Task: estimate the DFT-PBEsol result for Co6PtNi [#187].
Answer: lattice constant a 5.030 Å, lattice constant c 4.031 Å, density 11.42 g/cm³, mean distance to the nearest neighbour 2.447 Å, shortest distance from Ni to its first shell of neighbours 2.488 Å and longest distance from Ni to its first shell of neighbours 2.516 Å

Experiment gives unstrained Cs4Au6S5 (P31m) a = 10.243 Å (single crystal, single-crystal X-ray diffraction).
Q: What does DFT-PBEsol give for Cs4Au6S5 [#157] (+1.5% strain applied along the [0001] axis)?
A: The lattice constant a is 10.19 Å, the lattice constant c is 5.404 Å, the density is 6.402 g/cm³, the mean distance to the nearest neighbour is 2.621 Å, the shortest distance from S to its first shell of neighbours is 2.299 Å and the longest distance from S to its first shell of neighbours is 2.305 Å.

Q: What does DFT-PBE give for Ba2CaTi3O9 [Amm2] (-0.75% biaxial strain in the (001) plane)?
A: The lattice constant a is 3.909 Å, the lattice constant b is 5.659 Å, the lattice constant c is 17.36 Å, the density is 5.210 g/cm³, the mean distance to the nearest neighbour is 2.036 Å and the shortest distance from O to its first shell of neighbours is 1.832 Å.

Q: What does DFT-PBE give for TaTi2C3 [#71]?
A: The lattice constant a is 3.103 Å, the lattice constant b is 4.392 Å, the lattice constant c is 9.303 Å, the density is 8.192 g/cm³, the mean distance to the nearest neighbour is 2.182 Å and the shortest distance from Ti to its first shell of neighbours is 2.174 Å.

Q: What does DFT-PBEsol give for TiMoCo4 [#216] (+1% strain applied along the [111] axis)?
A: The lattice constant a is 6.560 Å, the density is 8.930 g/cm³, the mean distance to the nearest neighbour is 2.441 Å, the shortest distance from Co to its first shell of neighbours is 2.301 Å, the longest distance from Co to its first shell of neighbours is 2.338 Å and the mean transverse strain is -0.255 %.

Q: What does rVV10 give for Sn2SSe [Pmn21] (at 4 GPa)?
A: The lattice constant a is 4.100 Å, the lattice constant b is 11.31 Å, the lattice constant c is 4.288 Å, the density is 5.821 g/cm³, the mean distance to the nearest neighbour is 2.715 Å and the shortest distance from Se to its first shell of neighbours is 2.794 Å.

Task: estimate the DFT-PBEsol result for PdNi3Ge4 [#6] (-3% strain applied along the [100] axis).
Answer: lattice constant a 5.262 Å, lattice constant b 3.539 Å, lattice constant c 5.900 Å, density 8.658 g/cm³, mean distance to the nearest neighbour 2.357 Å and shortest distance from Ge to its first shell of neighbours 2.293 Å

Task: estimate the DFT (r2SCAN) result for Cd2SeTe [#166].
Answer: lattice constant a 4.151 Å, lattice constant c 20.53 Å, density 7.017 g/cm³, mean distance to the nearest neighbour 2.913 Å and shortest distance from Cd to another atom 2.880 Å

Q: What does DFT-PBEsol give for Ba2TaZrO6 [P4/mmm]?
A: The lattice constant a is 4.125 Å, the lattice constant c is 8.280 Å, the density is 7.578 g/cm³, the mean distance to the nearest neighbour is 2.220 Å, the shortest distance from O to its first shell of neighbours is 2.016 Å and the longest distance from O to its first shell of neighbours is 2.124 Å.

Q: What does rev-vdW-DF2 give for SnPbSSe [Pm] (-2.25% uniaxial strain along [010])?
A: The lattice constant a is 4.438 Å, the lattice constant b is 4.105 Å, the lattice constant c is 11.74 Å, the density is 6.785 g/cm³, the mean distance to the nearest neighbour is 2.733 Å and the shortest distance from Sn to its first shell of neighbours is 2.593 Å.

Experiment gives unstrained SnS2 (hexagonal, P-3m1) a = 3.65, c = 5.88 Å and a density of 4.5 g/cm³.
Q: What does PBE+D3(BJ) give for 2H-stannic sulfide (-1.2% strain applied along the [1-100] axis)?
A: The lattice constant a is 3.639 Å, the lattice constant c is 5.830 Å, the density is 4.508 g/cm³, the mean distance to the nearest neighbour is 2.568 Å, the shortest distance from Sn to its first shell of neighbours is 2.568 Å and the longest distance from Sn to its first shell of neighbours is 2.584 Å.

When unstrained Ba2CuO2Cl (R-3m) is measured, a = 4.264, c = 28.57 Å (X-ray diffraction).
Task: estimate the DFT-PBEsol result for Ba2CuO2Cl [#166] ((0001) biaxial strain, ε = +1%).
Answer: lattice constant a 4.275 Å, lattice constant c 27.84 Å, density 4.588 g/cm³, mean distance to the nearest neighbour 2.296 Å, shortest distance from Cl to its first shell of neighbours 3.292 Å and longest distance from Cl to its first shell of neighbours 3.292 Å

Task: estimate the PBE+D3(BJ) result for In2Ga2S3Se [#156] ((0001) biaxial strain, ε = +1%).
Answer: lattice constant a 3.803 Å, lattice constant c 15.90 Å, density 4.538 g/cm³, mean distance to the nearest neighbour 2.485 Å, shortest distance from Ga to its first shell of neighbours 2.405 Å and longest distance from Ga to its first shell of neighbours 2.456 Å

As measured, MgGeO3 (ilmenite, R-3) at ambient pressure has a density of 4.97 g/cm³.
Q: What does DFT-PBE give for magnesium metagermanate (MgGeO3) [#155] (pressurized to 4 GPa)?
A: The lattice constant a is 5.024 Å, the lattice constant c is 13.41 Å, the density is 4.926 g/cm³, the mean distance to the nearest neighbour is 1.940 Å, the shortest distance from Mg to its first shell of neighbours is 1.980 Å and the longest distance from Mg to its first shell of neighbours is 2.179 Å.

Experiment gives LaCu2 (P6/mmm) a = 4.346, c = 3.82 Å (300 K, powder X-ray diffraction).
Q: What does DFT-PBEsol give for LaCu2 [#191]?
A: The lattice constant a is 4.270 Å, the lattice constant c is 3.772 Å, the density is 7.418 g/cm³ and the mean distance to the nearest neighbour is 2.678 Å.

Q: What does DFT-PBEsol give for Fe5Pt3Ni2 [#123]?
A: The lattice constant a is 2.632 Å, the lattice constant c is 18.07 Å, the density is 13.03 g/cm³, the mean distance to the nearest neighbour is 2.549 Å, the shortest distance from Ni to its first shell of neighbours is 2.493 Å and the longest distance from Ni to its first shell of neighbours is 2.632 Å.

Measurements on CaSb2O6 (P-31m) find a = 5.24, c = 5.022 Å (294 K, diffraction).
Q: What does DFT-PBEsol give for PbSb2O6-type calcium metaantimonate?
A: The lattice constant a is 5.277 Å, the lattice constant c is 5.020 Å, the density is 5.206 g/cm³, the mean distance to the nearest neighbour is 2.051 Å, the shortest distance from O to its first shell of neighbours is 2.008 Å and the longest distance from O to its first shell of neighbours is 2.008 Å.

Task: estimate the PBE+U result for KFeTe2O6 [#186].
Answer: lattice constant a 5.759 Å and lattice constant c 11.60 Å

Task: estimate the DFT-PBE result for ZrHf3O8 [#115] (pressurized to 12 GPa).
Answer: lattice constant a 3.959 Å, lattice constant c 10.28 Å, density 7.781 g/cm³, mean distance to the nearest neighbour 2.032 Å and mean distance from the Hf site to its 6 nearest neighbours 2.053 Å

Q: What does DFT (r2SCAN) give for dibismuth tetroxide (BiO2) [#136] (+3.6% strain applied along the [001] axis)?
A: The lattice constant a is 5.039 Å, the lattice constant c is 3.667 Å, the density is 8.595 g/cm³, the mean distance to the nearest neighbour is 2.214 Å, the shortest distance from Bi to its first shell of neighbours is 2.214 Å and the longest distance from Bi to its first shell of neighbours is 2.276 Å.

Task: estimate the PBE+U result for Cr3MnP4O16 [#6].
Answer: lattice constant a 4.805 Å, lattice constant b 5.807 Å, lattice constant c 9.863 Å and β of the conventional cell 90.80 °

Q: What does DFT-PBE give for Al3P2As [P3m1]?
A: The lattice constant a is 3.945 Å, the lattice constant c is 9.667 Å, the density is 2.776 g/cm³ and the mean distance to the nearest neighbour is 2.398 Å.

Task: estimate the DFT-PBEsol result for In3AlP3As [#39] (+0.5% strain applied along the [010] axis).
Answer: lattice constant a 8.240 Å, lattice constant b 8.261 Å, lattice constant c 11.58 Å, density 4.545 g/cm³, mean distance to the nearest neighbour 2.450 Å and shortest distance from In to its first shell of neighbours 2.541 Å

Q: What does r²SCAN+D3(BJ) give for W4SSe6Te [#8]?
A: The lattice constant a is 26.97 Å, the lattice constant b is 3.311 Å, the lattice constant c is 5.730 Å, the density is 9.090 g/cm³, the mean distance to the nearest neighbour is 2.515 Å and the β of the conventional cell is 102.3 °.